DFT results

At the HSE06 level, trigonal CsInSn₃Se₂S₆ in P-3m1 shows a calculated smallest direct band-gap energy E_g,dir of 2.07 eV. According to HSE06, triclinic ordered Ga₂.₅Al₁.₅F₁₁ in P1 has a calculated smallest direct band-gap energy E_g,dir of 5.95 eV and a calculated energy gap including spin-orbit interaction of 5.95 eV. At the HSE06 level, cubic Sr₃BSbN₂ in Pm-3m shows a calculated smallest direct band-gap energy E_g,dir of 1.61 eV and a calculated energy gap including spin-orbit interaction of 1.45 eV. According to HSE06, orthorhombic SrPtO₃ in Pbca has a calculated smallest direct band-gap energy E_g,dir of 3.79 eV. At the HSE06 level, trigonal Na₂Li₇Sb₃ in P-3m1 shows a calculated smallest direct band-gap energy E_g,dir of 2.20 eV and a calculated energy gap including spin-orbit interaction of 1.00 eV. According to r2SCAN+rVV10, rhombohedral Na₂BaPb₂TeSe₃ in R3m has a calculated smallest direct band-gap energy E_g,dir of 1.80 eV. At the HSE06 level, orthorhombic LaY₃N₄ in Pmn2₁ shows a calculated smallest direct band-gap energy E_g,dir of 2.00 eV and a calculated energy gap including spin-orbit interaction of 1.93 eV. At the HSE06 level, orthorhombic B₄O₃N₂ in Cmcm shows a calculated smallest direct band-gap energy E_g,dir of 6.45 eV. According to r2SCAN+U, rhombohedral BiNiO₃ in R3 has a calculated smallest direct band-gap energy E_g,dir of 1.19 eV. As measured, ZnMnTe2 (alloy, F-43m) has an optical gap of 2.0 eV (UV-vis-NIR absorption edge). At the HSE06+D3 level, rhombohedral ZnMnTe₂ in R3m shows a calculated smallest direct band-gap energy E_g,dir of 2.35 eV, a calculated energy gap including spin-orbit interaction of 2.24 eV and a theoretical density of 5.37 g/cm³. According to HSE06, LiMgCd2InS5 in Pm has a calculated smallest direct band-gap energy E_g,dir of 2.39 eV and a calculated energy gap including spin-orbit interaction of 2.39 eV. According to HSE06, triclinic MgCdZn₂Be₄Te₈ in P1 has a calculated smallest direct band-gap energy E_g,dir of 2.79 eV. At the HSE06 level, triclinic Ag₂CuPO₄ in P1 shows a calculated smallest direct band-gap energy E_g,dir of 2.22 eV and a calculated energy gap including spin-orbit interaction of 1.60 eV. According to HSE06, ZnInAl2AsSe4 in P1 has a calculated smallest direct band-gap energy E_g,dir of 2.67 eV and a calculated energy gap including spin-orbit interaction of 2.56 eV. According to HSE06, triclinic BAs₃N in P1 has a calculated smallest direct band-gap energy E_g,dir of 2.09 eV and a calculated energy gap including spin-orbit interaction of 2.04 eV. At the HSE06 level, nitratine (NaNO₃) in R-3c shows a calculated smallest direct band-gap energy E_g,dir of 5.47 eV.